DFT results

compound	symmetry	system	theory	remark	result	experiment
CsLiHgTe2	I-4m2	-	DFT (PBEsol)	-	E_form -0.8 eV per atom	-
Zr2NbCN	C2	-	DFT (r2SCAN)	-	volume per atom 14 Å^3/atom	-
Cs2RbIrH6	Fm-3m	-	BEEF-vdW	-	E_form -0.3 eV per atom	-
BaBiO2Br	I4mm	on the lattice of BaBiO2I	B3PW91	-	theoretical E_g^dir 3.767 eV	-
NbMoRuPt	Ama2	-	hybrid DFT (HSE06)	-	electronic DOS in a window of about ±0.2 eV centered on the Fermi energy 0.737 states/eV per atom	-
SrCdOSe	P63mc	on the lattice of BaCdOSe	DFT (r2SCAN)	-	theoretical E_g^dir 1.788 eV	-
ordered WGe0.5Si1.5	C2	-	hybrid DFT (HSE06)	-	theoretical energy band gap 0.0 eV	-
ordered Mg2.5Cd0.5Pt2Au	I4/mmm	at 10 GPa	DFT (PBEsol)	without LO-TO splitting	top zone-centre optical mode 352 cm⁻¹	-
hexagonal zinc telluride	P6_3mc	+5.4% shear strain between [1-100] and [11-20]	revTPSS	-	strain energy per atom 5.699 meV/atom; tangential stress 1.175 GPa	-
Ta2AuAl	P4/mmm	-	DFT (r2SCAN)	-	unit-cell edge length a 2.859 Å; lattice parameter c 8.214 Å; crystal density 14.49 g/cm3; average nearest-neighbor distance 2.823 Å	-
EuMn2Bi2	P-3m1	-	PET-OMat-S (machine-learned potential)	not the ground state	E_form 0.0 eV per atom	-
LiGaSi2O6	C222	-	DFT (r2SCAN)	-	volume per atom 13 Å^3/atom	LiGaSi2O6 (P21/c): volume 10.03 Å³/atom (100 K, diffraction)